When Ba2InSbO6 [P4/mmm] is calculated with r2SCAN+rVV10, the cell volume per atom is 14.3 Å³/atom.

Experiment gives unstrained Se (P3121) a volume of 26.10 Å³/atom (diffraction). When trigonal selenium [No. 154] (-2.25% [11-20] uniaxial strain) is calculated with rev-vdW-DF2 (remark: doubtful: it relaxed to a cell whose proportions differ from the given one's by over 8%), the cell volume per atom is 24.9 Å³/atom.

When ordered Zr0.5Ti0.5Cl4 [No. 3] ((001) in-plane biaxial strain of +1%) is calculated with CHGNet 0.3.0+D3(BJ) (machine-learned potential), the cell volume per atom is 25.2 Å³/atom.

In experiments on InTe (Fm-3m), the volume is 29.22 Å³/atom (diffraction). When InTe [P63/mmc] is calculated with PBEsol+D3(BJ), the cell volume per atom is 33.1 Å³/atom.

When Mn3Mg2LiO8 [No. 160] is calculated with PET-OMat-S (machine-learned potential), the cell volume per atom is 10.6 Å³/atom.

When AlIn2P2As [No. 44] is calculated with PBEsol+D3, the cell volume per atom is 24.0 Å³/atom.

When RuCo2Cu [Cm] (-1.5% biaxial strain in the (100) plane) is calculated with PBE, the cell volume per atom is 11.8 Å³/atom.

We ran PBEsol on ordered Cd0.25Zn0.75S [No. 156] and found that its cell volume per atom is 20.5 Å³/atom.

When Si2CGe [No. 31] ((001) in-plane biaxial strain of -1.5%) is calculated with PET-OMAD-S (machine-learned potential), the cell volume per atom is 14.4 Å³/atom.

When Nb2Si3C5 [R3m] (+2% uniaxial strain along [0001]) is calculated with PET-OMAD-S (machine-learned potential), the cell volume per atom is 11.9 Å³/atom.

When InN (P63mc) is measured, the volume is 15.39 Å³/atom (diffraction). We ran PET-OMAD-S (machine-learned potential) on B1 indium nitride (relaxed from Cmcm) and found that its cell volume per atom is 12.6 Å³/atom.

We ran GFN1-xTB (tight binding) on Al7N2P3As2 [Cm] (at 3 GPa) and found that its cell volume per atom is 17.7 Å³/atom.